r2SCAN predicts that EuO6SbSr2 in R-3, No. 148 has a mean atomic volume of 14.5 Å3/atom.
r2SCAN predicts that Cs5Pt4Tl in I4mm has a mean atomic volume of 55.6 Å3/atom.
r2SCAN predicts that RuVO4 in Cm has a mean atomic volume of 10.2 Å3/atom.
r2SCAN predicts that AlCo2U2 in P4/mbm, No. 127 has a mean atomic volume of 17.2 Å3/atom.
HSE06 predicts that CLiSc in Pnma, No. 62 has a mean atomic volume of 11.3 Å3/atom.
r2SCAN+U predicts that MgMoO6Se in P21212, No. 18 has a mean atomic volume of 12.7 Å3/atom.
r2SCAN predicts that TiMnCo2H in Immm has a mean atomic volume of 10.7 Å3/atom.
r2SCAN predicts that BiSc3 in Pm-3m, No. 221 has a mean atomic volume of 23.9 Å3/atom.
PBE gives Mn2PtRh in P4/mmm, No. 123 a mean atomic volume of 14.0 Å3/atom.
r2SCAN+rVV10 gives BH4LiO4 in I-4, No. 82 a mean atomic volume of 7.9 Å3/atom. Measurements on BH4LiO4 (Pbca) find a volume of 7.80 Å³/atom (diffraction).
r2SCAN predicts that CaO6TeTi in Pc, No. 7 has a mean atomic volume of 12.1 Å3/atom.
r2SCAN+U gives BaO2V in P4/mmm, No. 123 a mean atomic volume of 15.7 Å3/atom.
PBE predicts that AsZr in Cmcm, No. 63 has a mean atomic volume of 19.7 Å3/atom. In the lab, AsZr (P63/mmc) shows a volume of 20.16 Å³/atom (diffraction).
r2SCAN predicts that EuF6Si in P-31c, No. 163 has a mean atomic volume of 14.5 Å3/atom.
PBE gives half-Heusler AsIrTi a mean atomic volume of 17.5 Å3/atom.
r2SCAN predicts that NiO3Ti in R3c, No. 161 has a mean atomic volume of 10.0 Å3/atom. In the lab, NiO3Ti (R-3) shows a volume of 10.08 Å³/atom (diffraction).